1. Sc$_4$Ni$_4$Ge$_7$ [I4/mmm], (3 1 0) surface, non-spin-polarized: r²SCAN WF 3.73 eV
2. Rh2Cu [P-3m1], (01-11) surface: r²SCAN WF 5.03 eV
3. Ni$_{21}$Ge$_2$B$_6$ [Fm$\bar{3}$m], (1 1 1) surface: r²SCAN WF 4.92 eV
4. W$_5$Si$_3$ [I4/mcm], (3 2 1) surface: r²SCAN WF 4.45 eV
5. LuMnGe$_2$ [Cmmm], (1 1 0) surface: r²SCAN WF 3.46 eV
6. Sb$_3$Te$_2$S$_2$ [C2/m], (2 0 $\bar{1}$) surface: r²SCAN+rVV10 WF 4.24 eV
7. Ba$_6$PtAg [P$\bar{3}$1c], (10$\bar{1}$0) surface: r²SCAN WF 2.39 eV
8. A15 Mo$_3$Ge, (1 1 1) surface: r²SCAN WF 4.14 eV
9. Fe$_4$CoAl$_2$ [R$\bar{3}$m], (0001) surface: r²SCAN WF 4.34 eV
10. orthorhombic IrSi, (0 1 0) surface: r²SCAN WF 4.93 eV; vs measured: IrSi (Pnma): work function = 5.08 eV (photoemission in UHV)
11. Ti3CSe [Cmcm], (130) surface: r²SCAN WF 3.62 eV
12. Nb$_2$VC$_2$ [R$\bar{3}$m], (01$\bar{1}$8) surface: r²SCAN WF 3.73 eV